Calculated properties

| Formula | Symmetry | Case | Theory | Remark | Result | experiment |
|---|---|---|---|---|---|---|
| trigonal InRh3Fe2 | P-3m1, #164 | -1% biaxial strain parallel to (11-20) | PBEsol | - | density of states within about 0.2 eV of the Fermi level 1.011 states/eV per atom; spin polarisation near the Fermi level -79.39 %; largest spin moment on one atom 3.136 μB; energy relative to the unstrained cell 2.894 meV/atom; mean in-plane stress, positive in tension -3.344 GPa | - |
| orthorhombic Ni3Au3Fe2 | Pmmm, #47 | constrained to the Fe2Pt3Ni3 lattice | LDA | - | density of states within about 0.2 eV of the Fermi level 1.247 states/eV per atom; spin polarisation near the Fermi level -76.18 %; largest spin moment on one atom 2.749 μB | - |
| tetragonal Co2FeMn | P4mm, #99 | +1% [100] uniaxial strain | r2SCAN | - | density of states within about 0.2 eV of the Fermi level 0.705 states/eV per atom; mean Fermi velocity 3.395 10⁵ m/s; spin polarisation near the Fermi level -36.70 %; largest spin moment on one atom 3.029 μB | - |
| inverse Heusler CoMn2Ge | F-43m, #216 | +1% [001] uniaxial strain | SCAN | doubtful | density of states within about 0.2 eV of the Fermi level 0.440 states/eV per atom; mean Fermi velocity 2.818 10⁵ m/s; spin polarisation near the Fermi level 97.42 %; largest spin moment on one atom 3.210 μB | - |
| rock-salt CrN | Fm-3m | - | PBE | not the ground state | density of states within about 0.2 eV of the Fermi level 0.813 states/eV per atom; mean Fermi velocity 2.233 10⁵ m/s; spin polarisation near the Fermi level 78.44 %; largest spin moment on one atom 2.957 μB | ordered moment 2.4 μB (for Cr, in the orthorhombic phase below the Néel point, by neutron diffraction) |
| monoclinic CuLi2O2 | C2/c, #15 | -1.5% [100] uniaxial strain | WC | - | density of states within about 0.2 eV of the Fermi level 0.596 states/eV per atom | - |
| cubic SnPd | Pm-3m, #221 | - | PBE | - | density of states within about 0.2 eV of the Fermi level 0.447 states/eV per atom; mean Fermi velocity 8.349 10⁵ m/s | - |
| tetragonal Sn2EuBaO6 | P4/mmm, #123 | - | PBEsol | doubtful | density of states within about 0.2 eV of the Fermi level 0.407 states/eV per atom; spin polarisation near the Fermi level 92.83 % | - |
| Ba2ZrTe4 | I4/mmm | - | PBEsol | doubtful | density of states within about 0.2 eV of the Fermi level 0.120 states/eV per atom | - |
| TaW4C5 | P-6m2 | +1.5% biaxial strain in the (0001) plane | PBE | - | density of states within about 0.2 eV of the Fermi level 0.262 states/eV per atom | - |
| YBaCuFeO5 | P4mm | -2.4% biaxial strain in the (001) plane | PBEsol | - | density of states within about 0.2 eV of the Fermi level 0.267 states/eV per atom; spin polarisation near the Fermi level -33.27 %; largest spin moment on one atom 3.429 μB; energy relative to the unstrained cell 16.72 meV/atom; mean in-plane stress, positive in tension -8.897 GPa | - |
| rhombohedral VTiC2 | R-3m, #166 | - | PBE | - | density of states within about 0.2 eV of the Fermi level 0.424 states/eV per atom; mean Fermi velocity 4.044 10⁵ m/s | - |